Task: estimate the GGA-PBEsol result for tetragonal HfMoTi2O8 [P422].
Answer: net magnetic moment 0.17 μB/atom

Q: What does LDA (VWN) give for orthorhombic Mn2GeB [Pmn21]?
A: The net magnetic moment is 0.72 μB/atom.

Q: What does revPBE give for L12-ordered Fe3Pd?
A: The net magnetic moment is 2.12 μB/atom.

Task: estimate the optB86b-vdW result for HfV4S5Se5 [P3m1].
Answer: net magnetic moment 0.10 μB/atom

Q: What does GGA-PBEsol give for rhombohedral Li2Ni3SbO8 [R-3m]?
A: The net magnetic moment is 0.21 μB/atom.

Q: What does HSE give for thortveitite-type Mn2P2O7 [C2/m]?
A: The net magnetic moment is 0.91 μB/atom.

Q: What does GGA-PBE give for CaIrO3 [Cmcm] (+1% biaxial strain in the (001) plane, other dimensions held)?
A: The net magnetic moment is 0.16 μB/atom.
Measurements on unstrained CaIrO3 (Cmcm) find a saturation moment per atom of 0.008 μB (polycrystal, 5 K, SQUID magnetometry).

Task: estimate the r²SCAN result for orthorhombic KAgCrF6 [Imma].
Answer: net magnetic moment 0.22 μB/atom

Q: What does rSCAN give for orthorhombic PdNi2 [Immm]?
A: The net magnetic moment is 0.63 μB/atom.

Task: estimate the GGA-PBEsol result for WVS2Se2 [P-6m2].
Answer: net magnetic moment 0.10 μB/atom

Task: estimate the GGA-PBE result for MgCuAl4O8 [F-43m].
Answer: net magnetic moment 0.07 μB/atom

Q: What does GGA-PBEsol give for tetragonal Ru2Co3Ni3 [P-4m2]?
A: The net magnetic moment is 0.69 μB/atom.